GeSi<sub>2</sub>N<sub>4</sub> (space group P2<sub>1</sub>/m) by DFT-HSE06 → calculated E<sub>g</sub> (direct) 5.064 eV
B2 CsCl, under biaxial strain of +1.5% in the (001) plane by GW (G0W0@PBE) → calculated E<sub>g</sub> (direct) 7.332 eV; vs expt.: unstrained CsCl (CsCl type, Pm-3m): band gap 8.3 eV (mostly low-temperature values)
NaLiTaNbO<sub>6</sub> (space group R3) by PBE0@PBE → calculated E<sub>g</sub> (direct) 5.823 eV
CuAu-ordered Ga<sub>0.5</sub>Al<sub>0.5</sub>As (space group P-4m2), uniaxially strained by +3% along [100] by HSE06@PBE → calculated E<sub>g</sub> (direct) 1.668 eV
GeSbSe (space group Pnna), under biaxial strain of +1.5% in the (001) plane by HSE06@PBE → calculated E<sub>g</sub> (direct) 1.167 eV
ordered W<sub>0.5</sub>Mo<sub>0.5</sub>Se<sub>2</sub>, atomically thin sheet by HSE06@PBE → calculated E<sub>g</sub> (direct) 2.051 eV
YScAlN3 (space group P3m1) by DFT (LDA) (remark: doubtful: the gap is so narrow that the bands may be crossed or inverted) → calculated E<sub>g</sub> (direct) 1.317 eV
PbZrO3 (space group I4/mcm) by HSE06@PBE → calculated E<sub>g</sub> (direct) 3.301 eV
KLiO<sub>8</sub>I<sub>2</sub> (space group R-3m) by DFT-PBEsol → calculated E<sub>g</sub> (direct) 2.044 eV
Sr<sub>2</sub>HfGeO<sub>6</sub> (space group Fm-3m) by GW (G0W0@PBE) → calculated E<sub>g</sub> (direct) 5.938 eV
zinc-blende InP (space group F-43m) by GW (G0W0@PBE) → calculated E<sub>g</sub> (direct) 1.022 eV; vs expt.: band gap 1.35 eV (cubic (-43m))
BaCaLuAsO<sub>6</sub> (space group F-43m) by HSE06@PBE → calculated E<sub>g</sub> (direct) 4.838 eV
YTaO<sub>4</sub> (space group P-4m2) by HSEsol → calculated E<sub>g</sub> (direct) 4.194 eV; vs expt.: YTaO4 (C2/c): optical gap 5.0 eV (single crystal, absorption edge from Tauc plots of polarized transmittance)
Rb3Cl2Br (space group P-6m2), +2.4% uniaxial strain along [0001], other dimensions held by HSE06@PBE → calculated E<sub>g</sub> (direct) 5.229 eV
TaSbO<sub>5</sub> (space group Pm), at a pressure of 6 GPa by DFT-PBE → calculated E<sub>g</sub> (direct) 2.251 eV
Mg4Ga2O7 (space group P63/mmc), at 8 GPa by PBE0@PBE → calculated E<sub>g</sub> (direct) 5.413 eV
KScSn<sub>2</sub>O<sub>6</sub> (space group Amm2), at a pressure of 16 GPa by DFT (LDA) → calculated E<sub>g</sub> (direct) 3.738 eV
MgGeN<sub>2</sub> (space group R-3m) by HSEsol → calculated E<sub>g</sub> (direct) 3.875 eV; vs expt.: MgGeN2 (Pna21): band gap 4.28 eV (film, optical transmittance)
GaInO<sub>3</sub> II by DFT (LDA) → calculated E<sub>g</sub> (direct) 2.007 eV; vs expt.: GaInO3 (β-Ga2O3 type, C2/m): band gap 3.3 eV (approximate)
Mg<sub>2</sub>SiO<sub>4</sub> (space group P-3m1), (10-10) plane strained biaxially by +3%, remaining dimensions unchanged by DFT-PBEsol → calculated E<sub>g</sub> (direct) 4.235 eV; vs expt.: unstrained Mg2SiO4 (forsterite, Pnma): band gap 8.4 eV (single crystal)
CaH2GeO4 (space group I-42d) by DFT-PBEsol → calculated E<sub>g</sub> (direct) 4.228 eV
Sr<sub>3</sub>Nb<sub>2</sub>O<sub>8</sub> (space group R-3m) by PBE0 → calculated E<sub>g</sub> (direct) 6.641 eV
ordered Sn<sub>0.5</sub>Si<sub>0.5</sub>C (space group P3m1) by DFT (LDA) → calculated E<sub>g</sub> (direct) 3.368 eV
W3MoS8 (space group Imm2), +2% biaxial strain in the (010) plane by DFT (LDA) → calculated E<sub>g</sub> (direct) 1.431 eV; vs expt.: Mo0.25W0.75S2 (alloy, P63/mmc): optical gap 1.9 eV (1 layer, reflectance contrast at room temperature)
ordered Ge<sub>0.3</sub>Si<sub>0.7</sub> (space group Cm), uniaxially strained by -1.6% along [010] by HSE06@PBE → calculated E<sub>g</sub> (direct) 1.247 eV
ordered Sn<sub>0.5</sub>Si<sub>0.5</sub>O<sub>2</sub> (space group C2), uniaxially strained by +2% along [100] by HSE06@PBE → calculated E<sub>g</sub> (direct) 4.666 eV
ZnGeCl<sub>6</sub>, atomically thin sheet by DFT-PBE → calculated E<sub>g</sub> (direct) 2.583 eV
rhombohedral BaTiO3 (space group R3m) by PBEsol+U → calculated E<sub>g</sub> (direct) 2.865 eV; vs expt.: BaTiO3 (tetragonal, P4mm): smallest direct gap 3.05 eV (single crystal, 298 K, from k^2 extrapolation, optical absorption edge)
H<sub>2</sub>O (space group P4<sub>2</sub>nm), uniaxially strained by +1.2% along [001] by DFT (LDA) → calculated E<sub>g</sub> (direct) 5.828 eV; vs expt.: unstrained H2O (ice, P63/mmc): optical gap 7.4 eV (ultraviolet absorption edge)
ordered RbCl<sub>0.5</sub>Br<sub>0.5</sub> (space group P4/mmm), under biaxial strain of -1.5% in the (001) plane by HSE06@PBE → calculated E<sub>g</sub> (direct) 5.345 eV
O3-NaCoO2 (space group R-3m) by DFT-HSE06 → calculated E<sub>g</sub> (direct) 4.250 eV
LiBeAs (space group P4/nmm), -1% uniaxial strain along [100] by PBE0@PBE → calculated E<sub>g</sub> (direct) 2.566 eV